Simulation summary

[MACE-MPA-0 (machine-learned potential)] hexagonal close-packed Nb: cell volume per atom = 18.8 Å³ per atom; vs experimental value: Nb (Im-3m): volume 18.07 Å³/atom (diffraction)
[DFT (PBE)] monoclinic CoSi₂Tb₂ [C2/m]: cell volume per atom = 19.0 Å³ per atom
[CHGNet 0.3.0 (machine-learned potential)] W3MoGe3Si5 [Cm], +0.8% uniaxial strain along [001]: cell volume per atom = 14.5 Å³ per atom
[PET-MAD-S 1.6 (machine-learned potential)] monoclinic Al₄GaInN₆ [Cm], -0.75% uniaxial strain along [100]: cell volume per atom = 11.3 Å³ per atom
[DFT-LDA] tetragonal H₆HgSr₂ [I4/mmm]: cell volume per atom = 12.1 Å³ per atom
[revTPSS] rhombohedral Al₂AsP [R3m]: cell volume per atom = 21.7 Å³ per atom
[rev-vdW-DF2] trigonal ReSnTe₄ [P3m1]: cell volume per atom = 28.4 Å³ per atom
[PET-MAD-S 1.6 (machine-learned potential)] rhombohedral Mg₂O₆SiTi [R3], -3% uniaxial strain along [1-100]: cell volume per atom = 9.3 Å³ per atom